Ti3Pt3Ge2Si [P3m1] was studied in PET-OMat-S (machine-learned potential) (remark: without LO-TO splitting), where its highest zone-center phonon equals 322 cm-1.
Within r2SCAN meta-GGA, BaLaAgS3 [Cmcm] (+3% uniaxial strain along [001], other dimensions held) is found to have an energy relative to the unstrained cell of 5.903 meV/atom and a uniaxial stress, positive in tension of 2.279 GPa.
Within r2SCAN meta-GGA, ZrGe5N8 [R-3m] is found to have an electron effective mass of 0.19 m_e.
Fe4Al3Ge (iron aluminum germanide) [P4/mmm] was studied in RPA@PBEsol (remark: doubtful: it includes the strain energy of another functional's geometry), where its formation energy equals -0.18 eV/atom.
In experiments on PtSb2 (Pa-3), the highest zone-centre phonon is 202 cm⁻¹ (single crystal, 295 K, far-infrared reflectivity). pyrite-type PtSb2 [Pa-3] was studied in DFT-LDA (remark: without LO-TO splitting), where its highest zone-center phonon equals 200 cm-1.
In experiments on Mg2PN3 (Cmc21), the band gap is 5.0 eV (powder, diffuse reflectance). Within DD-RSH-CAM, wurtzite-derived Mg2PN3 is found to have a calculated band gap of 6.07 eV.
Within PET-OMAD-S (machine-learned potential), LuTiGe4 (lutetium titanium germanide) [Amm2] (remark: without LO-TO splitting) is found to have a highest zone-center phonon of 249 cm-1.
Within PET-OMat-S+D3(BJ) (machine-learned potential), CuAl3P2Se2 [P-4m2] (-1% equibiaxial strain in (001)) is found to have an energy relative to the unstrained cell of 1.405 meV/atom and a mean in-plane stress, positive in tension of -1.098 GPa.
Within PBEsol+DMFT, KRhS2 [R-3m] is found to have a largest lasting moment of a d shell in the paramagnet of 0.000 μB and a largest instantaneous moment of a d shell of 1.150 μB.
Within r2SCAN meta-GGA, BiNbO4 [C2/c] is found to have a mean distance from Nb to its 4 nearest neighbours of 1.899 Å.
Within r2SCAN meta-GGA, BeZn3Se2STe [Cm] is found to have an electron effective mass of 0.21 m_e.
Within r2SCAN meta-GGA, Co3IrSb4TeSe3 [R3] is found to have a formation energy of -0.30 eV/atom.
ScAg3As2O8 [C2/m] (+1% [010] uniaxial strain) was studied in HSE06 hybrid DFT, where its calculated smallest direct gap equals 2.846 eV.
AgGaGeSe4 [I-4] was studied in SG4 (remark: doubtful: it includes the strain energy of another functional's geometry), where its formation energy equals -0.33 eV/atom.
PbGeSeTe [R3m] was studied in HSE06 hybrid DFT, where its calculated smallest direct gap equals 0.799 eV.
Measurements on HgBr2 (Cmc21) find a volume of 32.73 Å³/atom (diffraction). Within optB88-vdW, HgBr2 (mercury bromide) [P3m1] is found to have a volume of 30.2 Å³/atom.